Calculated properties

According to r2SCAN, cubic LiCuTi4S8 [F-43m] has a volume per atom of 18 A^3/atom. At the PET-OMAD-S+D3(BJ) (machine-learned potential) level, β-gallium selenide [P63/mmc] shows a volume per atom of 23 A^3/atom. When it is measured, the volume is 24.24 Å³/atom (diffraction). According to r2SCAN, Al3PAs2 [Cm] has a volume per atom of 22 A^3/atom. At the revPBE+D3 level, rhombohedral antimony(III) telluride [R-3m] shows a volume per atom of 33 A^3/atom. Measurements on it find a volume of 31.97 Å³/atom (302 K, diffraction). According to RPBE, rhombohedral In2AlGaO6 [R3] has a volume per atom of 12 A^3/atom. According to PBEsol, monoclinic Pd7PtGe4Si4 [Pm] has a volume per atom of 15 A^3/atom. According to rVV10, tetragonal SnGe3O4 [I4mm] has a volume per atom of 16 A^3/atom. According to MACE-MPA-0 (machine-learned potential), trigonal Cs5RbCl6 [P-3m1] has a volume per atom of 43 A^3/atom.